Simulation summary

## orthorhombic PtPd5Si3 in Amm2, #38, +1.5% uniaxial strain along [001]
DFT (PBE) results
calculated E_gap: 0.00 eV

## tetragonal ordered Zr0.5Ti0.5O2 in I-4m2, #119, +1% uniaxial strain along [110]
rigid-ion Morse (force field) results
ΔE vs. the undeformed cell: 0.773 meV/atom
tension-positive uniaxial stress: 1.929 GPa

## tetragonal ordered In0.25Ga0.25Al0.5N in P-4m2, #115
DFT (PBEsol) results
calculated min. direct gap: 1.550 eV

## Pt2SeTe3 in P-1
rev-vdW-DF2 results
energy per atom referenced to the Cm atomic arrangement: 0.708 meV/atom

## cubic Ni in Fm-3m, #225
DFT (PBE) results
magnetic moment: 0.65 Bohr magnetons per atom
observed: saturation moment per atom 0.606 μB (extrapolated to 0 K)

## hexagonal Nb2W3C2N3 in P-6m2, #187, +2% biaxial strain in the (0001) plane
r2SCAN meta-GGA results
cell length a: 2.991 Å
lattice constant c: 14.20 Å
mass per unit volume: 12.13 g cm⁻³
mean NN distance: 2.202 Å
shortest bond length from N to its first coordination sphere: 2.197 Å
maximum first-shell bond length around nitrogen: 2.261 Å

## tetragonal ordered InAs0.5P0.5 in P-4m2, #115
r2SCAN meta-GGA results
remark: without LO-TO splitting
top zone-centre optical mode: 298 cm⁻¹

## rhombohedral PtPdSi4 in R-3m, #166
PET-OMat-S (machine-learned potential) results
heat of formation: -0.18 eV atom⁻¹

## 1T-PtTe2
HSE03 results
calculated E_gap: 0.00 eV
observed: PtTe2 (1T monolayer, P-3m1): band gap 0.51 eV (monolayer, film, scanning tunneling spectroscopy)

## rhombohedral ordered Cd0.5Mg0.5S0.5Te0.5 in R3m, #160, +3% biaxial strain in the (10-10) plane
HSE06@PBE results
calculated E_gap: 1.11 eV

## NaLiCl2 in P4/mmm, -4.5% biaxial strain in the (001) plane, other dimensions held
B3LYP results
calculated E_gap: 7.61 eV

## orthorhombic KNaNiF4 in Fmm2, #42, at 2.5 GPa
DFT (PBE) results
electron band mass: 9.21 mₑ